Calculated properties

GeIn in F-43m, cubic by r2SCAN+rVV10 => calculated band gap 0.0 eV
HfO6Zr2 in Immm, orthorhombic by PBE0@PBE => calculated band gap 6.1 eV
AsAuClSb in P3m1, trigonal, at 4 GPa by r2SCAN+rVV10 => calculated band gap 0.0 eV
Cd5S2Se2Te in I-4m2 by HSEsol => calculated band gap 1.3 eV
BaPbGe2O6 in P4/mmm by LAK => calculated band gap 0.2 eV
Al2InN4Sc in P3m1, trigonal, -3% biaxial strain in the (10-10) plane by HSE => calculated band gap 2.7 eV
CuPt-ordered AsGa2P by PBE+D3(BJ) => calculated band gap 0.7 eV; vs experiment: AsGa2P (alloy, F-43m): band gap 2.0 eV (300 K)
MoO6W in Fm-3m, cubic, -1.2% biaxial strain in the (001) plane by HSE06@PBE => calculated band gap 1.5 eV
O2SeSrTi in Pmm2, orthorhombic, at 5 GPa by DFT-LDA => calculated band gap 1.1 eV
PbHg3Se2Te2 in R3m by r²SCAN => calculated band gap 0.0 eV
2H-CuScO2 in P63/mmc, -3% biaxial strain in the (0001) plane, other dimensions held by GGA-PBEsol => calculated band gap 2.2 eV; vs experiment: unstrained CuScO2 (3-layer polytype, R-3m): optical gap 3.88 eV (powder, UV-vis absorption spectra)
Ag5CuSn2 in Pmm2, orthorhombic, -3% uniaxial strain along [100] by PBE+D3(BJ) => calculated band gap 0.0 eV
2H-Te2W by GW (G₀W₀@PBE) => calculated band gap 1.1 eV; vs experiment: Te2W (6-layer polytype, Pmn21): band gap 0.03 eV (film, doped, 2 layers, 10 K, ARPES)
Li2VNbO6 in R-3, on the lattice of Li2TaNbO6 by HSEsol => calculated band gap 2.2 eV
In2AlN3 in Imm2, -2.4% uniaxial strain along [001] by HSE06@PBE => calculated band gap 1.6 eV
Bi2Ge2Te5 in R3m, rhombohedral, -1.5% uniaxial strain along [1-100], other dimensions held by rev-vdW-DF2 (remark: doubtful: the gap is so narrow that the bands may be crossed or inverted) => calculated band gap 0.1 eV